DFT results

1. InGaSbAs in R3m, (11-20) surface, 6.5 Å film: PBEsol EA 4.62 eV
2. TaTiSi2 in P-6m2, zirconium substituting for titanium (ZrTi), doped with 11.1% zirconium: PBEsol cell length a 2.925 Å, lattice parameter c 8.291 Å, mean dopant–neighbour distance over the 12 closest atoms 2.836 Å, relative variation of the volume per atom 1.256 %
3. Zn3Hg3SeTe5 in P3m1, neutral tellurium vacancy (VTe) (site 4 of 5), pure-element reservoirs, 36-atom supercell: WC (remark: doubtful: it includes the strain energy of another functional's geometry) E_form 1.80 eV
4. AlGa2ScO6 in R3, neutral aluminum vacancy (VAl), supercell of 40 atoms: PBE average outward displacement of the defect's nearest neighbors 0.231 Å, max. displacement of host atoms 0.266 Å
5. MoWSe2Te2 in Pm, nanosheet, 2 ML: rev-vdW-DF2 (remark: doubtful) IP 5.13 eV
6. NbTaLi2O6 in R-3, tin substituting for tantalum (SnTa), 1 out of 4: PBE total spin moment ms of the cell 0.943 Bohr magnetons, max. atomic spin moment ms 0.060 Bohr magnetons
7. NbTi5N6 in C2/m: PBEsol average DOS within approximately ±0.4 eV of the Fermi level 0.422 states/eV per atom
8. InGa2P2As in Imm2, Si substituting for As, 1 in 5: PBEsol substitution energy E_sub 1.36 eV
9. CuPt-ordered Ga2PAs in R3m, neutral copper in an interstitial position (Cu_i), pure-element reservoirs, 28-atom supercell: LDA (remark: doubtful: it includes the strain energy of another functional's geometry) E_form 1.90 eV
10. ZrHfSe2Te2 in P2/m: SevenNet-0 (machine-learned potential) (remark: doubtful: it includes the strain energy of another functional's geometry) heat of formation -1.07 eV per atom
11. cubic WNiSr2O6: PBE max. atomic spin moment ms 1.651 Bohr magnetons [expt.: WNiSr2O6 (I4/m): ordered moment = 1.9 μB (for Ni, give or take 0.2, at 1.5 K, by neutron diffraction, on a powder)]
12. WSiC2 in R3m, (11-20) surface plane, thickness t = 4.6 Å: PBEsol workfunction 4.67 eV
13. FeB-type HfSi in Pnma, (001) surface plane, thickness t = 13.1 Å: PBE workfunction 4.04 eV
14. SnMg4GeSi2N8 in P1: PBEsol bulk elastic modulus 157 GPa
15. Al9Nb2Ti in C2/m: PET-OMAD-S (machine-learned potential) heat of formation -0.41 eV per atom
16. AlVLi2O4 in Pmmn, (100) surface plane, thickness t = 4.0 Å: PBEsol mean nearest-neighbour distance 1.854 Å, z_max − z_min of the slab's atomic positions 2.346 Å, closest atom–atom distance 1.794 Å
17. Cu4ICl3 in P-43m: WC (remark: doubtful: it includes the strain energy of another functional's geometry) mixing energy relative to CuI and CuCl in the F-43m structure 17.31 meV/atom
18. HfO2 in P4_2/nmc, (100) surface plane, thickness t = 5.4 Å: r2SCAN EA 1.97 eV [expt.: HfO2 (phase not stated): electron affinity = 2.5 eV]
19. β-tin Si, (001) surface plane, thickness t = 4.0 Å: BLYP (remark: doubtful: it includes the strain energy of another functional's geometry) surface formation energy 0.27 J/m2 [expt.: Si (Fd-3m): surface energy = 1.24 J/m² (single crystal, solid-vapour)]
20. osbornite (TiN), (110) surface plane, thickness t = 4.5 Å: PBEsol mean nearest-neighbour distance 2.042 Å, z_max − z_min of the slab's atomic positions 2.933 Å, closest atom–atom distance 1.995 Å
21. TlScS2 in P6_3/mmc: AM05 calculated largest gap near EF 0.886 eV, calculated ε(lowest unoccupied) − ε(highest occupied) 0.886 eV [expt.: band gap = 1.51 eV (optical)]
22. Al4AsP3 in P-43m, neutral arsenic on the phosphorus site (AsP), pure-element reservoirs, 32-atom supercell: r2SCAN (remark: doubtful: it includes the strain energy of another functional's geometry) E_form 0.24 eV
23. TiS2 in P-3m1, nanosheet, 1-layer slab: PBE+D3(BJ) mean nearest-neighbour distance 2.415 Å, thickness between the outermost atoms 2.866 Å, cell length a 3.367 Å
24. 3R-MoSSe in R3m: HSE06 calculated minimum direct band gap 2.144 eV
25. GeSiS4 in I-4: MACE-MPA-0 (machine-learned potential) heat of formation -0.48 eV per atom
26. SnSiGe2 in R3m, (11-20) surface plane, film thickness: 8.4 Å, termination: H: optB86b-vdW calculated band gap Eg 0.91 eV
27. ZnCdSe2 in Cm: SevenNet-0 (machine-learned potential) volume 26.7 Å³ per atom
28. ZnS in R3m, (11-20) surface plane, thickness t = 5.8 Å: PBEsol+D3(BJ) IP 6.05 eV [expt.: ZnS (phase not stated): ionisation energy = 7.5 eV (photothreshold)]
29. Sn2GeSi in R3m, neutral tin on the silicon site (SnSi), supercell of 28 atoms: HSE06 calculated largest gap near EF 0.290 eV, calculated ε(lowest unoccupied) − ε(highest occupied) 0.290 eV
30. Zr3Sr2BaO9 in P-3m1: AM05 (remark: doubtful: it includes the strain energy of another functional's geometry) mixing energy relative to BaZrO3 and SrZrO3 in the Pm-3m structure 0.929 meV/atom
31. ZrHfSi2 in Pmn2_1, (100) surface plane, thickness t = 7.5 Å: r2SCAN (remark: doubtful: it includes the strain energy of another functional's geometry) surface formation energy 1.91 J/m2
32. CoMnTi2 in Fm-3m: r2SCAN+rVV10 average DOS within approximately ±0.4 eV of the Fermi level 0.398 states/eV per atom